Calculated properties

Q: What does PBE give for a tetragonal Ti2CaSrO6(100) slab [I-42m, No. 121] (10.8 Å thick)?
A: The ionization potential is 6.38 eV.

Q: What does PBE+D3(BJ) give for an isolated sheet of rhombohedral BiSbSTe2 [R3m, No. 160] (2 layers thick)?
A: The mean distance to the nearest neighbour is 2.928 Å, the height between the outermost atoms is 16.98 Å and the mean spacing of the layers is 9.748 Å.

Q: What does PBEsol give for a hexagonal Gd2O3(0001) slab [P-3m1, No. 164] (5.8 Å thick)?
A: The electron affinity is 2.92 eV.
In experiments on Gd2O3 (Ia-3), the electron affinity is 2.5 eV.

Q: What does PBE give for rhombohedral MnCo [R-3m, No. 166] (remark: doubtful)?
A: The density of states within about 0.2 eV of the Fermi level is 1.685 states/eV per atom and the mean Fermi velocity is 3.180 10⁵ m/s.

Q: What does PBEsol give for Mn2Co2N [Cmmm]?
A: The density of states within about 0.4 eV of the Fermi level is 0.826 states/eV per atom, the spin polarisation near the Fermi level is 17.33 % and the largest spin moment on one atom is 2.073 μB.

Q: What does PBE give for Sn_In in orthorhombic InSc3N4 [Cmmm, No. 65] (substituted fraction x = 1/4) (remark: doubtful: it includes the strain energy of another functional's geometry)?
A: The substitution energy is 0.92 eV.

Task: estimate the LDA result for triclinic Ga2Se2S [P1, No. 1].
Answer: computed widest gap near the Fermi level 1.062 eV and computed gap between filled and empty levels 1.062 eV

Task: estimate the PBEsol result for a neutral As-on-In antisite (next to 1 As and 3 Sb) in CuPt-ordered In2AsSb [R3m] (28-atom cell) (remark: doubtful).
Answer: net spin moment of the cell 0.429 μB and largest spin moment on one atom 0.047 μB

Q: What does PBEsol give for Sn substituting for Nb in NbMo2 [P-3m1] (under +2.4% of biaxial strain in the (0001) plane ({111} on the underlying cubic axes), 25% Sn)?
A: The density of states within about 0.4 eV of the Fermi level is 0.626 states/eV per atom.

Task: estimate the PBEsol result for As_Ge in trigonal GeSi11 [P3m1, No. 156] (substituted fraction x = 1/4).
Answer: lattice constant a 3.850 Å, lattice constant c 18.98 Å, mean distance from the doped site to its 4 nearest neighbours 2.425 Å and change in volume per atom -0.127 %

Task: estimate the HSE06@PBE result for C_N (site 1 of 2) in beta-Si3N4 [P63/m, No. 176] (substituted fraction x = 1/16).
Answer: computed gap between filled and empty levels 1.677 eV and largest spin moment on one atom 0.227 μB

Task: estimate the PBEsol result for VReSi4 [C2/m].
Answer: density of states within about 0.2 eV of the Fermi level 0.159 states/eV per atom

Task: estimate the r2SCAN result for neutral Fe_Mn in tetragonal Fe6PtMn [P4/mmm, No. 123] (32-atom supercell, referenced to the pure elements) (remark: doubtful: it includes the strain energy of another functional's geometry).
Answer: formation energy -0.45 eV

Q: What does MACE-MPA-0 (machine-learned potential) give for monoclinic Al10InMg [C2/m, No. 12]?
A: The shear modulus (Hill average) is 21.22 GPa, the Young's modulus (Hill average) is 57.94 GPa, the highest zone-centre vibration of the computed cell is 274.6 cm⁻¹, the energy of mixing from InAl5 and MgAl5 in the C2/m structure is -2.061 meV/atom, the Poisson's ratio (Hill average) is 0.365 and the longitudinal speed of sound in a polycrystal is 5.592 km/s.

Q: What does HSE06 give for a rhombohedral Zn2Cd2MgTe5(11-20) slab [R3m, No. 160] (6.7 Å thick)?
A: The computed smallest direct gap is 2.579 eV.

Q: What does RPBE give for Au_Cd (site 4 of 4) in trigonal Cd4S3Se [P3m1, No. 156] (Au doping level: 25%)?
A: The computed gap between filled and empty levels is 0.000 eV.

Task: estimate the PET-OMAD-S+D3(BJ) (machine-learned potential) result for neutral V_As (site 2 of 3) in monoclinic In2PAs [Pm, No. 6] (24-atom supercell, referenced to the pure elements).
Answer: formation energy 2.21 eV

Q: What does PBEsol give for Hf substituting for Mo (site 4 of 4) in TiTa3Mo4 [Cmm2] (12.5% Hf)?
A: The density of states within about 0.4 eV of the Fermi level is 0.952 states/eV per atom.

Task: estimate the PBEsol result for neutral V_Al (next to 6 Al, 2 Ir, 2 Ni and 4 Ru) in tetragonal Al6Ni2IrRu3 [P4mm, No. 99] (supercell size: 24 atoms).
Answer: mean outward shift of the defect site's first shell of neighbours -0.029 Å and largest shift of a host atom 0.086 Å

Q: What does HSE06 give for a monoclinic SnGe2Te3(010) slab [Cm, No. 8] (8.6 Å thick)?
A: The computed band gap is 1.15 eV.

Q: What does PBE give for cubic PdSe2?
A: The volume is 20.5 Å³ per atom.
Experiment gives PdSe2 (Pbca) a volume of 21.20 Å³/atom (diffraction).

Q: What does r2SCAN give for tetragonal Al7CuRu8 [I4/mmm, No. 139]?
A: The lattice constant a is 8.430 Å and the lattice constant c is 5.941 Å.

Q: What does r2SCAN give for Al_Si (next to 4 Pd and 2 Pt) in tetragonal PdPtSi2 [P4mm, No. 99] (substituted fraction x = 1/16) (remark: doubtful: it includes the strain energy of another functional's geometry)?
A: The substitution energy is -1.22 eV.

Task: estimate the PBE+D3 result for an isolated sheet of Ga2TeSe.
Answer: computed band gap 1.24 eV

Task: estimate the PBE result for the (100) surface of Hf2Zr2AuCu [C2/m] (11.2 Å film).
Answer: computed band gap 0.00 eV

Q: What does PBE give for an orthorhombic CdSb(001) slab [Pbca, No. 61] (8.7 Å thick)?
A: The electron affinity is 3.76 eV.

Task: estimate the PBEsol result for an orthorhombic NbTi2CN2(001) slab [Immm, No. 71] (4.6 Å thick).
Answer: mean distance to the nearest neighbour 2.087 Å, distance between the film's outermost nuclei 3.009 Å and shortest distance between two atoms 2.039 Å

Task: estimate the PBE0@PBE result for an orthorhombic Al2Ga3As5(100) slab [Imm2, No. 44] (4.1 Å thick).
Answer: computed band gap 3.07 eV
Measurements on Al0.40Ga0.60As (alloy, F-43m) find a band gap of 1.92 eV (film, 296 K, band-edge photoluminescence peak energy, composition by AES).

Q: What does LDA give for Ti substituting for Ga in Al3GaN4 [Pm-3m] (1 in 4)?
A: The net spin moment of the cell is 1 μB and the largest spin moment on one atom is 0.898 μB.

Q: What does PBE give for a hexagonal WC(11-20) slab (7.3 Å thick)?
A: The work function is 4.65 eV.
As measured, WC (P-6m2) has a work function of 3.7 eV.

Task: estimate the LDA result for an orthorhombic BiLiSeTe(100) slab [Pmn21, No. 31] (4.5 Å thick).
Answer: ionization potential 5.07 eV

Q: What does r2SCAN give for Hg3Zn2Te5 [Imm2]?
A: The density is 6.990 g/cm³, the mean distance to the nearest neighbour is 2.721 Å, the lattice constant a is 4.510 Å, the lattice constant b is 22.64 Å, the lattice constant c is 6.378 Å and the mean distance from Hg to its 4 nearest neighbours is 2.833 Å.